DFT results

Cs2PoAt6 (Fm-3m), (111) surface, 6.9 Å film; hybrid DFT (HSE06); calculated smallest direct gap 2.157 eV
Ge₄S₂SeTe (R3m); hybrid DFT (HSE06); calculated smallest direct gap 0.911 eV
Mg₂BaS₃ (010) (Immm), 7.7 Å thick; hybrid DFT (HSE06); calculated smallest direct gap 2.526 eV
SrBa₂B₂O₆ (C2/m); r2SCAN+D3(BJ); calculated smallest direct gap 4.190 eV
Bi₂Mg₂Ba (101) (I4/mmm), 4.4 Å thick; HISS; calculated smallest direct gap 1.278 eV
Zn₂CdSe₃ (010) (Cc), 18.4 Å thick; HISS; calculated smallest direct gap 2.661 eV
SbSe₂ (C2/m), ultrathin sheet, layer count 4; HSE12s; calculated smallest direct gap 1.595 eV
BiSrO₂Br (P2₁/m); HSEsol; calculated smallest direct gap 4.889 eV
La₂OSe₂ (110) (Cmc2₁), 4.0 Å thick; optPBE-vdW; calculated smallest direct gap 1.639 eV
H2HgNCl (Pmma), sheet, 2 layers; HSE06+D3; calculated smallest direct gap 2.684 eV
CsK2Br3 (Immm), (010) surface, 3.4 Å film; HISS; calculated smallest direct gap 5.702 eV
matlockite-type BaFI (P4/nmm), (100) surface, 6.9 Å film; hybrid DFT (HSE06); calculated smallest direct gap 4.074 eV
AuYSrSe₃ (010) (P2₁/m), 10.2 Å thick; hybrid DFT (HSE06); calculated smallest direct gap 2.120 eV
MoSnPtS₆ (P312), ultrathin sheet, layer count 1; HSE12s; calculated smallest direct gap 0.642 eV
BeZn4S5 (I-4m2); PBEsol+U; calculated smallest direct gap 2.927 eV
ScGeTaO₆ (100) (P4₂nm), 4.6 Å thick; HSEsol; calculated smallest direct gap 5.356 eV
CaLiAs (Pnma); HISS; calculated smallest direct gap 2.166 eV
CdBaOS (P6₃mc); hybrid DFT (HSE06); calculated smallest direct gap 3.043 eV
copper germanium sulfide (010) (Fdd2), 16.7 Å thick; HSE12s; calculated smallest direct gap 1.589 eV; vs lab value: bulk Cu2GeS3 (Cc): band gap = 1.65 eV (powder, 295 K, quantum-efficiency edge)
ScBiO4 (P2/c); HISS; calculated smallest direct gap 3.645 eV
pyrite-type FeTe2 (Pa-3); HISS; calculated smallest direct gap 1.592 eV
Ag₂MgGeS₄ (100) (I4̄), 8.5 Å thick; HISS; calculated smallest direct gap 3.056 eV
Zr₂HfS₃Te₃ (P1), ultrathin sheet, layer count 1; HSE12s; calculated smallest direct gap 0.542 eV
LaBaNO (100) (Pca2₁), 7.4 Å thick; HISS; calculated smallest direct gap 1.718 eV